CoPtPd$_{2}$Si$_{5}$ in P3m1, uniaxial strain ∥ [0001]: +1.5% / HSEsol+SOC / cell volume per atom: 14.8 A^3/atom
NbV$_{4}$Co$_{5}$ in P4/mmm / r2SCAN / cell volume per atom: 11.9 A^3/atom
wurtzite InSb in P6$_{3}$mc, uniaxial strain ∥ [0001]: -2.4% / MS-PBEl / cell volume per atom: 35.1 A^3/atom; vs experimental value: unstrained InSb (F-43m): volume 33.98 Å³/atom (diffraction)
La$_{2}$PdNiPb$_{2}$ in P$\bar{6}$m2 / PET-OMat-S (machine-learned potential) / cell volume per atom: 25.3 A^3/atom
Sr$_{2}$CoGe in R3m, uniaxial strain ∥ [0001]: -1% / r²SCAN+rVV10 / cell volume per atom: 30.1 A^3/atom
PtTeSe in P$\bar{3}$m1 / r²SCAN+rVV10 / cell volume per atom: 23.1 A^3/atom
Au$_{2}$SnSb$_{2}$ in R$\bar{3}$m, biaxially strained by +3% in the (0001) plane / PBEsol / cell volume per atom: 23.8 A^3/atom
FeCo$_{2}$Ni in I$\bar{4}$m2 / SevenNet-0 (machine-learned potential) / cell volume per atom: 11.1 A^3/atom
AuCu$_{2}$Ag in P4/mmm / LDA / cell volume per atom: 13.7 A^3/atom
Zr$_{3}$GeP in P$\bar{1}$ / r²SCAN+rVV10 / cell volume per atom: 20.0 A^3/atom
HfPtMn in I4mm / HSE06 / cell volume per atom: 17.5 A^3/atom
Y$_{2}$Ru$_{2}$Ga$_{3}$ in C2/m / SevenNet-l3i5 (machine-learned potential) / cell volume per atom: 19.0 A^3/atom